First-principles data

Rh9Ti2W [#123] by r²SCAN → volume 14 Å³/atom
Co2Ge2Ni [#51] by r²SCAN → volume 12 Å³/atom
Fr2Cu3SnF12 [R-3m] by r2SCAN+U → volume 17 Å³/atom
Ca2Cu4Ga5 [#71] by r²SCAN → volume 17 Å³/atom
Te2WZr6 [#189] by r²SCAN → volume 22 Å³/atom
CeCl4Cs2F2 [#12] by r2SCAN+rVV10 → volume 29 Å³/atom
Pd15PtBi4 [P4/mmm] by r²SCAN → volume 17 Å³/atom
AsRu5V2 [#55] by r²SCAN → volume 13 Å³/atom
CaMg2Rh [#63] by r²SCAN → volume 22 Å³/atom
La2Ru2CP2 [C2/m] by r²SCAN → volume 18 Å³/atom
CdPo [F-43m] by r2SCAN+rVV10 → volume 38 Å³/atom [expt.: volume = 37.01 Å³/atom (diffraction)]
As2Bi3O10 [#2] by r²SCAN → volume 14 Å³/atom [expt.: volume = 14.34 Å³/atom (diffraction)]